{"compound": "FePdNi2", "space_group": "R3m, No. 160", "method": "AM05", "density of states within about 0.2 eV of the Fermi level [states/eV per atom]": 1.265, "mean Fermi velocity [10⁵ m/s]": 2.548, "spin polarisation near the Fermi level [%]": -70.88, "largest spin moment on one atom [μB]": 2.783}
{"compound": "B2 LiPd", "method": "DFT (PBE)", "density of states within about 0.2 eV of the Fermi level [states/eV per atom]": 0.333}
{"compound": "Fe3NiB2", "space_group": "Fmm2, No. 42", "system": "biaxially strained by -1% in the (001) plane", "method": "DFT (PBEsol)", "density of states within about 0.2 eV of the Fermi level [states/eV per atom]": 0.796, "spin polarisation near the Fermi level [%]": -10.62, "largest spin moment on one atom [μB]": 1.766}
{"compound": "InAlPBi", "space_group": "P3m1, No. 156", "method": "rSCAN", "density of states within about 0.2 eV of the Fermi level [states/eV per atom]": 0.197, "mean Fermi velocity [10⁵ m/s]": 3.378}
{"compound": "InGaNAs", "space_group": "P3m1", "method": "DFT (PBEsol)", "density of states within about 0.2 eV of the Fermi level [states/eV per atom]": 0.125}
{"compound": "LiLaSb2", "space_group": "P4/nmm, No. 129", "system": "-2.25% (001) biaxial strain, out-of-plane dimension fixed", "method": "WC", "remark": "doubtful", "density of states within about 0.2 eV of the Fermi level [states/eV per atom]": 0.169}
{"compound": "SiC", "space_group": "Cm, No. 8", "system": "uniaxial ε_[010] = +1.6%, ε⊥ = 0", "method": "DFT (PBE)", "density of states within about 0.2 eV of the Fermi level [states/eV per atom]": 0.194, "energy relative to the unstrained cell [meV/atom]": 2.393, "uniaxial stress, positive in tension [GPa]": 4.178}
{"compound": "TaTiN2", "space_group": "Imm2, No. 44", "method": "DFT (PBEsol)", "density of states within about 0.2 eV of the Fermi level [states/eV per atom]": 0.646, "mean Fermi velocity [10⁵ m/s]": 2.565}
{"compound": "FeZrPTe2", "system": "2D form", "method": "PW91", "remark": "doubtful", "density of states within about 0.2 eV of the Fermi level [states/eV per atom]": 0.510}
{"compound": "MoReSe4", "system": "2D form", "method": "DFT-LDA", "density of states within about 0.2 eV of the Fermi level [states/eV per atom]": 0.425}
{"compound": "ZrNiSn", "space_group": "P-62m, No. 189", "system": "same cell size and shape as ZrNiAl", "method": "WC", "density of states within about 0.2 eV of the Fermi level [states/eV per atom]": 0.839}
{"compound": "TaGe", "space_group": "P63/mmc, No. 194", "method": "DFT (PBE)", "density of states within about 0.2 eV of the Fermi level [states/eV per atom]": 0.859}
{"compound": "Ti2Ga", "space_group": "P63/mmc, No. 194", "system": "+2% [11-20] uniaxial strain", "method": "PW91", "density of states within about 0.2 eV of the Fermi level [states/eV per atom]": 1.222}
{"compound": "WReSe4", "space_group": "Cm", "method": "PBE+D3(BJ)", "density of states within about 0.2 eV of the Fermi level [states/eV per atom]": 0.383}
{"compound": "PdHgPb4", "space_group": "I422, No. 97", "method": "DFT (PBE)", "density of states within about 0.2 eV of the Fermi level [states/eV per atom]": 0.415}
{"compound": "L10 NiFe", "space_group": "P4/mmm, No. 123", "system": "biaxially strained by -2% in the (001) plane", "method": "DFT (PBE)", "density of states within about 0.2 eV of the Fermi level [states/eV per atom]": 0.616, "mean Fermi velocity [10⁵ m/s]": 4.762, "spin polarisation near the Fermi level [%]": -43.60, "largest spin moment on one atom [μB]": 2.785, "energy relative to the unstrained cell [meV/atom]": 9.305, "mean in-plane stress, positive in tension [GPa]": -6.769, "experiment": "unstrained NiFe (alloy, Fm-3m): ordered moment 2.6 μB (for Fe, neutron diffuse scattering)"}